Calculated properties

A sheet of MnCr2O8 (P-3) (2 layers) was studied in HISS, where its magnetic moment per atom equals 0.27 μB/atom.

Within DFT-HSE06, a vanadium-for-Ti substitution in MoSi2-type Ti₂Pd (substitution level 1/18) is found to have a density of electronic states g(E) within roughly 0.4 eV on either side of the Fermi level of 0.509 states/eV per atom.

Within SCAN+rVV10, Ca1 Cl1 N1 Sr1 (R3m) is found to have a calculated band-gap energy of 2.44 eV.

Experiment gives P0.5As0.5 (alloy, Cmce) a band gap of 0.26 eV (absorption edge from polarised infrared reflection). Within HSEsol, As1 P1 (R-3m) is found to have a calculated band-gap energy of 0.00 eV.

The (11-20) surface plane of In1 K1 O2 (P6₃/mmc) (slab thickness = 8.3 Å) was studied in DFT-r2SCAN, where its calculated band-gap energy equals 2.26 eV.

Within optB88-vdW, a neutral Ir-on-Hf antisite (14-fold site) in Hf6IrSb2 (P31m) (27-atom cell, from the pure elements) (remark: doubtful: it includes the strain energy of another functional's geometry) is found to have an E_f of 0.84 eV.

A neutral Cu antisite on the As site in ordered Sr₀.₅Ca₀.₅CuAs (P-3m1) (supercell size: 24 atoms) was studied in AM05, where its calculated gap between the highest occupied and lowest unoccupied levels equals 0.000 eV.

Within DFT-HSE06, a neutral Ga vacancy defect (next to 1 N) in As2 Ga5 N2 P1 (Cm) (supercell size: 30 atoms, reference: pure elements) (remark: doubtful: it includes the strain energy of another functional's geometry) is found to have an E_f of 2.63 eV.

Within DFT-r2SCAN, a neutral Ir vacancy defect (next to 12 Ir) in Ir7 Zr1 (Fm-3m) (supercell size: 32 atoms) is found to have a density of electronic states g(E) within roughly 0.4 eV on either side of the Fermi level of 0.694 states/eV per atom.

Within optB88-vdW, a Ge-for-Cd substitution in Cd1 Cu2 S4 Si1 (Pmn2₁) (substitution level 1/4) (remark: doubtful: it includes the strain energy of another functional's geometry) is found to have an energy of substitution of 1.22 eV.

Neutral Ar at an interstitial site in O1 Sc3 Zn1 (Pm-3m) (supercell size: 40 atoms) was studied in DFT (LDA), where its density of electronic states g(E) within roughly 0.4 eV on either side of the Fermi level equals 0.552 states/eV per atom.

The (010) surface of Al5PAsSb3 (Imm2) (8.4 Å film) was studied in DFT-r2SCAN, where its calculated min. direct gap equals 1.189 eV.

Mg1 Zr3 (Fmmm) was studied in SevenNet-0 (machine-learned potential), where its shear modulus (VRH average) equals 13.07 GPa, its Young's modulus E in the Hill approximation equals 37.44 GPa, its Poisson's ratio (Voigt–Reuss–Hill average) equals 0.433, its longitudinal sound velocity vl (polycrystalline) equals 4.480 km/s, its speed of sound (shear waves, polycrystal) equals 1.544 km/s and its Debye temperature ΘD from the average sound velocity equals 185.0 K.

A neutral Y antisite on the Ir site in Ga9 Ir2 Y3 (C2/m) (supercell size: 28 atoms) was studied in r2SCAN+D3(BJ), where its density of electronic states g(E) within roughly 0.4 eV on either side of the Fermi level equals 0.314 states/eV per atom.

Within HSEsol+SOC, the (100) surface plane of Ga2 S1 Te2 (Imm2) (slab thickness = 10.3 Å) is found to have a calculated min. direct gap of 2.272 eV.

Within DFT-PBEsol, Cl6 Fe1 K2 Ni1 (C2) is found to have an average nearest-neighbor distance around Ni (CN = 4) of 2.226 angstrom.

Within DFT-r2SCAN, GdCuO2 (R-3m) is found to have a calculated band-gap energy of 2.70 eV.

Within r2SCAN+SOC, the (100) surface plane of Rh1 Ru3 (Imm2) (slab thickness = 8.1 Å) (remark: doubtful: it includes the strain energy of another functional's geometry) is found to have a surface energy γ of 3.43 J/m2.

A neutral Ir antisite on the Cr site in B5 Cr2 Ir3 (Imm2) (supercell size: 50 atoms) was studied in DFT-r2SCAN, where its average displacement of first-nearest-neighbor atoms away from the defect site equals 0.060 angstrom and its max. displacement of host atoms equals 0.109 angstrom.

The (101) surface plane of Al1 Co4 Ti5 (P4/mmm) (slab thickness = 5.7 Å) was studied in DFT-r2SCAN (remark: doubtful), where its magnetic moment per atom equals 0.41 μB/atom.

Within BEEF-vdW, a neutral Se antisite on the Na site in Na1 Po1 Se2 (I4₁/amd) (supercell size: 32 atoms) (remark: doubtful) is found to have a density of electronic states g(E) within roughly 0.4 eV on either side of the Fermi level of 0.256 states/eV per atom.

Within DFT-r2SCAN, the (100) surface plane of ordered TiTa₀.₅Nb₀.₅N₂ (I4/mmm) (slab thickness = 10.8 Å) is found to have a surface energy γ of 1.35 J/m2.

Within PBE0, O1 Sb2 Sr4 (I4mm) is found to have a calculated band-gap energy of 2.22 eV.

Within DFT-r2SCAN, Ag1 La2 Ni2 (P4/mbm) is found to have a unit cell dimension a of 7.523 angstrom, a cell parameter along the c axis of 3.834 angstrom, a calculated density of 7.700 g/cc, a mean NN distance of 2.753 angstrom and a shortest interatomic distance of 2.472 angstrom.